crystal	symmetry	expt.	method	remark	result
BaMn₂As₂	I4/mmm, no. 139	ordered moment 3.88 μB (tetragonal ThCr2Si2-type, for Mn, 10 K, neutron powder diffraction)	DFT-HSE06	-	site magnetic moment (max.) 4.24 μB; magnetisation μ_0M 0.00 T
Tl₂FeAlO₄	I-4, no. 82	-	r2SCAN+U	-	site magnetic moment (max.) 3.80 μB; magnetisation μ_0M 0.00 T; magnetic energy difference ΔE = E_other − E_FM (lowest-energy other order) -4 meV per magnetic atom
In₂CrS₄	I4₁/amd, no. 141	-	DFT-r2SCAN	-	site magnetic moment (max.) 3.33 μB; magnetisation μ_0M 0.00 T; absolute spin polarisation at the Fermi level 0.0 %; magnetic energy difference ΔE = E_other − E_FM (lowest-energy other order) -11 meV per magnetic atom
CaLaRu₄	F-43m, no. 216	-	DFT-PBE	-	site magnetic moment (max.) 0.34 μB; magnetisation μ_0M 0.14 T; absolute spin polarisation at the Fermi level 51 %; magnetic energy difference ΔE = E_other − E_FM (lowest-energy other order) 5 meV per magnetic atom
MnFeSi	Pnma	-	DFT-r2SCAN	the magnetic order is undecided	site magnetic moment (max.) 2.62 μB; magnetisation μ_0M 1.59 T; absolute spin polarisation at the Fermi level 23 %; magnetic energy difference ΔE = E_other − E_FM (lowest-energy other order) 2 meV per magnetic atom
BaCo₄SnO₇	I-4, no. 82	-	r2SCAN+U	-	site magnetic moment (max.) 2.39 μB; magnetisation μ_0M 0.00 T; magnetic energy difference ΔE = E_other − E_FM (lowest-energy other order) -79 meV per magnetic atom
KMn₂NS	I4mm, no. 107	-	r2SCAN+rVV10	-	site magnetic moment (max.) 3.45 μB; magnetisation μ_0M 0.00 T; magnetic energy difference ΔE = E_other − E_FM (lowest-energy other order) -570 meV per magnetic atom
NpRhIrGaSi	P4/nmm, no. 129	-	DFT-r2SCAN	-	site magnetic moment (max.) 3.58 μB; magnetisation μ_0M 0.00 T; absolute spin polarisation at the Fermi level 0.0 %; magnetic energy difference ΔE = E_other − E_FM (lowest-energy other order) -13 meV per magnetic atom